Y2CoCrO6 (space group R-3) was studied in PBEsol, where its second-order elastic constant C44 equals 93.16 GPa, its highest spin magnetic moment among all atomic sites equals 2.137 μB, its Voigt-Reuss-Hill Poisson ratio ν_VRH equals 0.326, its polycrystalline P-wave velocity equals 7.159 km s⁻¹, its shear sound speed (polycrystalline) equals 3.640 km s⁻¹ and its Debye temperature derived from elastic moduli equals 558.5 K.
Cu2Cr3TaS8 (space group R-3m) was studied in SevenNet-0 (machine-learned potential) (remark: not the ground state), where its second-order elastic constant C44 equals 30.19 GPa, its Voigt-Reuss-Hill Poisson ratio ν_VRH equals 0.338, its polycrystalline P-wave velocity equals 5.288 km s⁻¹, its shear sound speed (polycrystalline) equals 2.615 km s⁻¹ and its Debye temperature derived from elastic moduli equals 335.4 K.
Ga₂Al₅As₄Bi₃ (space group R3m, #160) was studied in PBEsol, where its second-order elastic constant C44 equals 24.83 GPa, its Voigt-Reuss-Hill Poisson ratio ν_VRH equals 0.282, its polycrystalline P-wave velocity equals 4.145 km s⁻¹, its shear sound speed (polycrystalline) equals 2.284 km s⁻¹ and its Debye temperature derived from elastic moduli equals 254.3 K.
BeMnTe₂ (space group I4̄2d, #122) was studied in MACE-MPA-0 (machine-learned potential) (remark: not the ground state), where its second-order elastic constant C44 equals 29.92 GPa, its Voigt-Reuss-Hill Poisson ratio ν_VRH equals 0.294, its polycrystalline P-wave velocity equals 4.049 km s⁻¹, its shear sound speed (polycrystalline) equals 2.188 km s⁻¹ and its Debye temperature derived from elastic moduli equals 240.7 K.
LaCoGeN (space group P4/nmm, #129) was studied in PET-OMat-S (machine-learned potential), where its second-order elastic constant C44 equals 70.84 GPa, its Voigt-Reuss-Hill Poisson ratio ν_VRH equals 0.287, its polycrystalline P-wave velocity equals 5.379 km s⁻¹, its shear sound speed (polycrystalline) equals 2.940 km s⁻¹ and its Debye temperature derived from elastic moduli equals 386.5 K.
Within PET-OMAD-S (machine-learned potential), La5Ag4Al (space group P4/mmm) is found to have a second-order elastic constant C44 of 22.56 GPa and a Voigt-Reuss-Hill Poisson ratio ν_VRH of 0.420.
Within WC, LiHfCoGe (space group F4̄3m, #216) is found to have a second-order elastic constant C44 of 103.0 GPa, a Voigt-Reuss-Hill Poisson ratio ν_VRH of 0.256, a polycrystalline P-wave velocity of 5.155 km s⁻¹, a shear sound speed (polycrystalline) of 2.954 km s⁻¹ and a Debye temperature derived from elastic moduli of 412.3 K.
Within MACE-MPA-0 (machine-learned potential), Si₃GeSn₂ (space group P3m1, #156) is found to have a second-order elastic constant C44 of 25.23 GPa, a Voigt-Reuss-Hill Poisson ratio ν_VRH of 0.317, a theoretical Vickers hardness (H_v, empirical model) of 3.910 GPa, a polycrystalline P-wave velocity of 4.755 km s⁻¹, a shear sound speed (polycrystalline) of 2.462 km s⁻¹ and a Debye temperature derived from elastic moduli of 278.6 K.
YRu₂NiGa₄ (space group R3̄m, #166) (in the YCo₂NiGa₄ lattice) was studied in SevenNet-l3i5 (machine-learned potential), where its second-order elastic constant C44 equals 55.00 GPa, its Voigt-Reuss-Hill Poisson ratio ν_VRH equals 0.360, its polycrystalline P-wave velocity equals 4.918 km s⁻¹, its shear sound speed (polycrystalline) equals 2.301 km s⁻¹ and its Debye temperature derived from elastic moduli equals 312.2 K.
Within PET-OMat-S (machine-learned potential), WCo₄Al₅ (space group P4/mmm, #123) is found to have a second-order elastic constant C44 of 134.0 GPa, a Voigt-Reuss-Hill Poisson ratio ν_VRH of 0.280, a polycrystalline P-wave velocity of 6.421 km s⁻¹, a shear sound speed (polycrystalline) of 3.547 km s⁻¹ and a Debye temperature derived from elastic moduli of 509.1 K.
Within SevenNet-l3i5 (machine-learned potential), InSnO3 (space group P-31m) is found to have a second-order elastic constant C44 of 9.68 GPa, a Voigt-Reuss-Hill Poisson ratio ν_VRH of 0.356, a polycrystalline P-wave velocity of 4.336 km s⁻¹, a shear sound speed (polycrystalline) of 2.050 km s⁻¹ and a Debye temperature derived from elastic moduli of 262.9 K.
Zn2ScPN4 (space group I-4) (on the lattice of Zn2GaPN4) was studied in MACE-MPA-0 (machine-learned potential), where its second-order elastic constant C44 equals 87.87 GPa, its Voigt-Reuss-Hill Poisson ratio ν_VRH equals 0.352, its polycrystalline P-wave velocity equals 7.379 km s⁻¹, its shear sound speed (polycrystalline) equals 3.524 km s⁻¹ and its Debye temperature derived from elastic moduli equals 532.0 K.
Within PET-OMat-S (machine-learned potential), NaInSnF₆ (space group P312, #149) is found to have a second-order elastic constant C44 of 8.14 GPa, a Voigt-Reuss-Hill Poisson ratio ν_VRH of 0.327, a polycrystalline P-wave velocity of 2.905 km s⁻¹, a shear sound speed (polycrystalline) of 1.474 km s⁻¹ and a Debye temperature derived from elastic moduli of 184.0 K.
Mo₈Ir (space group I4/mmm, #139) was studied in PET-OMat-S (machine-learned potential), where its second-order elastic constant C44 equals 85.04 GPa, its Voigt-Reuss-Hill Poisson ratio ν_VRH equals 0.344, its polycrystalline P-wave velocity equals 5.687 km s⁻¹, its shear sound speed (polycrystalline) equals 2.770 km s⁻¹ and its Debye temperature derived from elastic moduli equals 370.1 K.
AgCd₂GaS₄ (space group I4̄2m, #121) was studied in PET-MAD-S 1.6+D3(BJ) (machine-learned potential), where its second-order elastic constant C44 equals 23.80 GPa, its Voigt-Reuss-Hill Poisson ratio ν_VRH equals 0.378, its polycrystalline P-wave velocity equals 4.262 km s⁻¹, its shear sound speed (polycrystalline) equals 1.889 km s⁻¹ and its Debye temperature derived from elastic moduli equals 223.1 K.
Ga₃Al₅N₇As (space group R3m, #160) was studied in MACE-MPA-0 (machine-learned potential), where its second-order elastic constant C44 equals 62.82 GPa, its Voigt-Reuss-Hill Poisson ratio ν_VRH equals 0.291, its polycrystalline P-wave velocity equals 7.601 km s⁻¹, its shear sound speed (polycrystalline) equals 4.127 km s⁻¹ and its Debye temperature derived from elastic moduli equals 595.0 K.
Within PET-OMat-S (machine-learned potential), NiAgPt₅ (space group R3m, #160) is found to have a second-order elastic constant C44 of 38.50 GPa, a Voigt-Reuss-Hill Poisson ratio ν_VRH of 0.382, a polycrystalline P-wave velocity of 3.915 km s⁻¹, a shear sound speed (polycrystalline) of 1.712 km s⁻¹ and a Debye temperature derived from elastic moduli of 232.1 K.
Rb2KAg3Bi2 (space group R-3m) was studied in MACE-MPA-0 (machine-learned potential), where its second-order elastic constant C44 equals 4.29 GPa, its Voigt-Reuss-Hill Poisson ratio ν_VRH equals 0.360, its polycrystalline P-wave velocity equals 2.192 km s⁻¹, its shear sound speed (polycrystalline) equals 1.026 km s⁻¹ and its Debye temperature derived from elastic moduli equals 104.6 K.
Ti₄VGa₃ (space group I4/mmm, #139) was studied in r2SCAN, where its second-order elastic constant C44 equals 98.67 GPa, its Voigt-Reuss-Hill Poisson ratio ν_VRH equals 0.318, its polycrystalline P-wave velocity equals 5.878 km s⁻¹, its shear sound speed (polycrystalline) equals 3.035 km s⁻¹ and its Debye temperature derived from elastic moduli equals 407.3 K.
Within CHGNet 0.3.0 (machine-learned potential), LiRhSi₂O₆ (space group R3, #146) is found to have a second-order elastic constant C44 of 78.38 GPa, a Voigt-Reuss-Hill Poisson ratio ν_VRH of 0.297, a polycrystalline P-wave velocity of 7.758 km s⁻¹, a shear sound speed (polycrystalline) of 4.172 km s⁻¹ and a Debye temperature derived from elastic moduli of 676.6 K.
Within MACE-MPA-0 (machine-learned potential), PdB (space group I41/amd) (remark: doubtful: the cell is unstable against strain in DFT) is found to have a second-order elastic constant C44 of 80.93 GPa and a Voigt-Reuss-Hill Poisson ratio ν_VRH of 0.387.
Within MACE-MPA-0 (machine-learned potential), Al₆SbAs₅ (space group R3, #146) is found to have a second-order elastic constant C44 of 28.16 GPa, a Voigt-Reuss-Hill Poisson ratio ν_VRH of 0.309, a theoretical Vickers hardness (H_v, empirical model) of 4.999 GPa, a polycrystalline P-wave velocity of 5.654 km s⁻¹, a shear sound speed (polycrystalline) of 2.974 km s⁻¹ and a Debye temperature derived from elastic moduli of 341.6 K.
Within rVV10, CSe₂ (space group R3̄m, #166) is found to have a second-order elastic constant C44 of 1.41 GPa.
Sc₂CI₂ (space group P3̄m1, #164) was studied in rev-vdW-DF2, where its second-order elastic constant C44 equals 11.33 GPa and its Voigt-Reuss-Hill Poisson ratio ν_VRH equals 0.247.
Within PET-OMat-S (machine-learned potential), Mn₂SbBi (space group R3̄m, #166) (in the Sc₂SbBi lattice) is found to have a second-order elastic constant C44 of 16.50 GPa, a Voigt-Reuss-Hill Poisson ratio ν_VRH of 0.301, a polycrystalline P-wave velocity of 2.610 km s⁻¹, a shear sound speed (polycrystalline) of 1.392 km s⁻¹ and a Debye temperature derived from elastic moduli of 155.2 K.
Ag2TcF6 (space group P-3m1) was studied in PET-MAD-S 1.6 (machine-learned potential), where its second-order elastic constant C44 equals 1.57 GPa and its Voigt-Reuss-Hill Poisson ratio ν_VRH equals 0.454.
ordered Hf₀.₂₅Zr₀.₇₅O₂ (space group R3̄m, #166) was studied in MACE-MPA-0 (machine-learned potential), where its second-order elastic constant C44 equals 158.9 GPa, its Voigt-Reuss-Hill Poisson ratio ν_VRH equals 0.335, its polycrystalline P-wave velocity equals 7.023 km s⁻¹, its shear sound speed (polycrystalline) equals 3.497 km s⁻¹ and its Debye temperature derived from elastic moduli equals 520.6 K.
Within PET-OMat-S (machine-learned potential), In2Ga2PSb3 (space group P-4m2) is found to have a second-order elastic constant C44 of 32.71 GPa, a Voigt-Reuss-Hill Poisson ratio ν_VRH of 0.263, a theoretical Vickers hardness (H_v, empirical model) of 3.824 GPa, a polycrystalline P-wave velocity of 3.896 km s⁻¹, a shear sound speed (polycrystalline) of 2.210 km s⁻¹ and a Debye temperature derived from elastic moduli of 233.8 K.
Experimentally, Ar (Fm-3m) has a C44 of 1.17 GPa (single crystal, 82 K, Brillouin scattering) and a Poisson's ratio of 0.27 (solid, 60 K, sonic). face-centered cubic Ar was studied in LDA, where its second-order elastic constant C44 equals 4.67 GPa and its Voigt-Reuss-Hill Poisson ratio ν_VRH equals 0.302.
Within GFN1-xTB (tight binding), Al₃Ga₃P₂As₄ (space group P3m1, #156) is found to have a second-order elastic constant C44 of 25.67 GPa, a Voigt-Reuss-Hill Poisson ratio ν_VRH of 0.275, a theoretical Vickers hardness (H_v, empirical model) of 4.882 GPa, a polycrystalline P-wave velocity of 5.100 km s⁻¹, a shear sound speed (polycrystalline) of 2.841 km s⁻¹ and a Debye temperature derived from elastic moduli of 333.6 K.
Within PET-OMat-S (machine-learned potential), CaRh₅ (space group P6/mmm, #191) is found to have a second-order elastic constant C44 of 51.76 GPa, a Voigt-Reuss-Hill Poisson ratio ν_VRH of 0.318, a polycrystalline P-wave velocity of 5.168 km s⁻¹, a shear sound speed (polycrystalline) of 2.670 km s⁻¹ and a Debye temperature derived from elastic moduli of 344.9 K.
MgFeSn₂O₆ (space group R3, #146) was studied in SevenNet-l3i5 (machine-learned potential), where its second-order elastic constant C44 equals 36.69 GPa, its Voigt-Reuss-Hill Poisson ratio ν_VRH equals 0.339, its polycrystalline P-wave velocity equals 5.854 km s⁻¹, its shear sound speed (polycrystalline) equals 2.886 km s⁻¹ and its Debye temperature derived from elastic moduli equals 422.1 K.